| Crystal | Symmetry | System | lab value | Theory | Remark | Volume [Å³ per atom] |
|---|---|---|---|---|---|---|
| AsBaBrCa | R-3m | - | - | DFT (PBEsol) | - | 33.6 |
| Al2GaN4Sc | Cm | - | - | HSE06 hybrid DFT | - | 11.6 |
| Co3PtNi2 | P2/m | - | - | EAM (force field) | - | 11.5 |
| ordered Zr0.5Ti0.5O2 | P-421m | +1% uniaxial strain along [001] | - | PET-OMat-S (machine-learned potential) | - | 11.9 |
| ordered Ta0.625Nb0.375 | P4/mmm | -0.75% biaxial strain in the (001) plane | - | r2SCAN meta-GGA | - | 17.9 |
| CdGeLi2Se3Te | Cm | - | - | DFT (PBEsol) | - | 25.5 |
| CuNi3Pt4 | P4/mmm | - | - | r2SCAN meta-GGA | doubtful | 13.2 |
| Sr3SiS | Pm-3m | - | - | CAM-B3LYP | - | 34.7 |
| CuMn4V5 | P4/mmm | at 3 GPa | - | r2SCAN meta-GGA | - | 11.7 |
| ZnPt4Ni2Pd2 | Imm2 | - | - | r2SCAN meta-GGA | - | 14.1 |
| NiSi2V5 | P-4m2 | - | - | DFT (PBEsol) | - | 12.2 |
| CoNi5 | Amm2 | - | - | r2SCAN meta-GGA | - | 10.6 |
| MoSe8Ta3 | Imm2 | -1% uniaxial strain along [100] | - | rev-vdW-DF2 | - | 21.6 |
| Ag2SeSrTe | P3m1 | +3% biaxial strain in the (10-10) plane | - | PET-OMAD-S (machine-learned potential) | - | 26.7 |
| Br6Rb2Ta | Fm-3m | - | - | BEEF-vdW | - | 36.2 |
| AuIn3Pt | P2/m | - | - | DFT (PBEsol) | - | 20.8 |
| ordered Nb3Ga0.5Al0.5 | P-6m2 | - | - | DFT (PBEsol) | - | 17.0 |
| BaLaFe2O6 | P4/mmm | - | - | DFT (PBEsol) | - | 11.6 |
| C28H12F4N4O2S2 | P-1 | at 2 GPa | C28H12F4N4O2S2 (P-1) at ambient pressure: volume = 11.58 Å³/atom (298 K, diffraction) | r²SCAN+D3(BJ) | - | 9.9 |
| Fe4VW | F-43m | - | - | BEEF-vdW | doubtful | 12.2 |
| Hf3Nb4N7 | C2/m | - | - | HSE06 hybrid DFT | - | 11.1 |
| FeGeMnRh | F-43m | - | - | r2SCAN meta-GGA | - | 12.6 |
| Sb4Zr3 | I4/mmm | - | - | PET-OMAD-S (machine-learned potential) | - | 22.6 |
| MgCd2SnO4 | Imm2 | - | - | vdW-DF | doubtful: it relaxed to a cell whose proportions differ from the given one's by over 8% | 19.2 |